Simulation summary

DFT-r2SCAN predicts that Ca2Pd5Zn2In (space group P4/mbm) has an ε_2 at 0.5 eV excluding the intraband (Drude) term of 47, an ε_2 at 0.75 eV excluding the intraband (Drude) term of 34, an ε_2 at 1 eV excluding the intraband (Drude) term of 47, an ε_2 at 1.25 eV excluding the intraband (Drude) term of 34, an ε_2 at 1.5 eV excluding the intraband (Drude) term of 21 and an ε_2 at 2 eV excluding the intraband (Drude) term of 11.

r2SCAN+U+rVV10 gives Tl3InCr2Cl9 (space group P-3m1) an E_f of -1.23 eV atom⁻¹.

DFT-r2SCAN gives YPtAuGa2 (space group P4/nmm) a reflectance at 450 nm of 45 %, a reflectance at 550 nm of 56 %, a reflectance at 633 nm of 64 % and a reflectance at 650 nm of 66 %.

DFT-r2SCAN predicts that Sc6InSi2 (space group Immm) has an average Bader volume per Sc atom of 15.7 Å³, an average Bader volume per In atom of 40.3 Å³ and an average Bader volume per Si atom of 28.7 Å³.

DFT-r2SCAN gives Ba2Ag4AuZn3 (space group P-4m2) a volume-normalized absorption cross section of a small nanosphere in water (400–700 nm) of 26 μm²/μm³ and a volume-normalized absorption cross section of a small nanosphere in water (700–1350 nm) of 5.2 μm²/μm³.

r2SCAN+U shifted to the HSE06 gap gives NaUF6 (space group Fm-3m) an energy at which direct absorption first reaches 10 per micrometre of 6.98 eV, an α_dir(589 nm) of 0.00 per μm and an ideal solar cell efficiency η (thickness L = 0.5 μm, direct absorption) of 0.0 %.

DFT-r2SCAN gives NaOsO2F2 (space group P21/c) an effective electron mass at 2° to the c direction of 0.77 mₑ, a m_e*[010] of 5.0 mₑ and a m_e* at 2° from the (100) plane normal of 15 mₑ.

DFT-r2SCAN gives Y4AuZn3 (space group P4/mmm) a N(E_F) including spin-orbit coupling of 0.77 per eV per atom.

DFT-r2SCAN predicts that BaNi3As2 (space group C2/m) has an ε_1 at 633 nm of -0.20 and an imaginary dielectric function ε_2(633 nm) of 12.

DFT-r2SCAN gives Ni3Sn2Se2 (space group R-3m) a DOS at E_F of 0.52 per eV per atom.

DFT-r2SCAN predicts that C16H13ClOS (space group Cc) has an electronic band gap at the r2SCAN level without SOC of 1.85 eV.

DFT-r2SCAN gives GdBi2O4I (space group P4/mmm) a maximum sphere-projected spin moment of 6.89 μ_B.

r2SCAN+rVV10 gives C10H16Cl4N6Pd (space group P-1) a volume of 10.6 Å³/atom. When it is measured, the volume is 11.10 Å³/atom (110 K, diffraction).

DFT-r2SCAN gives Ti2CrGe2 (space group P4/mbm) a C11 of 239 GPa, a C12 of 60.9 GPa, a C13 of 77.8 GPa, a C33 of 180 GPa, a C44 of 108 GPa and a C66 of 96.9 GPa.

DFT-r2SCAN predicts that Ti2CrIr (space group Fm-3m) has a shortest Ti–Cr bond length of 2.66 Å and a shortest Ti–Ir bond length of 2.66 Å.

DFT-r2SCAN gives Zr2Pt2GaBi (space group I-42d) a K/μ of 2.31, a speed of sound (longitudinal) of 4.41 km/s, a transverse sound velocity of 2.31 km/s, an average acoustic velocity of 2.59 km/s, a Debye temp. of 278 K and a minimum lattice thermal conductivity κ_min of 0.65 W m⁻¹ K⁻¹.

r2SCAN + SOC gives Li2InGaS4 (space group I-4) a valence-band spin-orbit splitting Δ_SO of 0.081 eV, a VB spin splitting of 0.00 meV and a SOC-induced conduction-band spin splitting of 0.00 meV.

r2SCAN shifted to the HSE06 gap predicts that Ca2Cu2ThS5 (space group C2/m) has a calculated blueshift of the absorption onset from the bandgap of 0.19 eV, an energy at which direct absorption first reaches 10 per micrometre of 3.31 eV, an α_dir(589 nm) of 1.7 per μm and an ideal solar cell efficiency η (thickness L = 0.5 μm, direct absorption) of 19.9 %.

DFT-r2SCAN predicts that Mn2FeIr9 (space group P4/mmm) has a G of 165 GPa, a Young's modulus of 416 GPa, a Poisson's ratio σ of 0.26, a density of 18.9 g/cm3, a bulk modulus of 292 GPa and a Ranganathan–Ostoja-Starzewski anisotropy index of 0.50.

DFT-r2SCAN predicts that Y5Ni2Si (space group I4/mcm) has an E_f of -0.41 eV atom⁻¹.

DFT-r2SCAN gives LaRh2GaSb (space group P4/nmm) a reflectance at 450 nm of 47 %, a reflectance at 550 nm of 50 %, a reflectance at 633 nm of 47 % and a reflectance at 650 nm of 48 %.

DFT-r2SCAN predicts that NaVO2F2 (space group P21) has a K_0 of 50 GPa.

r2SCAN+rVV10 gives NH4Sn(HPO4)F (space group Pnma) an average Bader volume per N atom of 14.5 Å³, an average Bader volume per H atom of 2.2 Å³, an average Bader volume per Sn atom of 22.2 Å³, an average Bader volume per P atom of 2.8 Å³, an average Bader volume per O atom of 15.8 Å³ and an average Bader volume per F atom of 15.6 Å³.

DFT-r2SCAN predicts that Sc4Mg3Zr (space group P4/mmm) has a ρλ product along the least favorable axis of 46.7 ×10⁻¹⁶ Ω m².